Calculated properties

Compound & Symmetry & Theory & Remark & Mean atomic volume [Å³/atom] & expt. \\
\hline
full-Heusler SnVFe2 & - & PET-OMATPES (a learned potential that was trained on r2SCAN), at its own relaxed structure and not DFT's & - & 14.6 & volume = 13.23 Å³/atom (diffraction) \\
demicheleite-(I) (BiSI) & - & BLYP & it relaxed far from the starting structure & 50.9 & volume = 29.62 Å³/atom (diffraction) \\
OsGe2 & C2/m & r2SCAN+D3 & - & 15.5 & - \\
Sn2K2S5 & C2/c & optB86b-vdW & - & 26.3 & - \\
Rb2CO3 & P2_1/c & HSE06+D3 & - & 17.2 & volume = 17.97 Å³/atom (diffraction) \\
Tl & P63/mmc & optB88-vdW & - & 30.8 & volume = 28.57 Å³/atom (297 K, diffraction) \\
Ti2Sm2O5S2 & I4/mmm & PBE+D3 & - & 15.2 & volume = 15.22 Å³/atom (diffraction) \\
ZnDyCsTe3 & Cmcm & r2SCAN+D3 & - & 35.6 & volume = 35.46 Å³/atom (153 K, diffraction) \\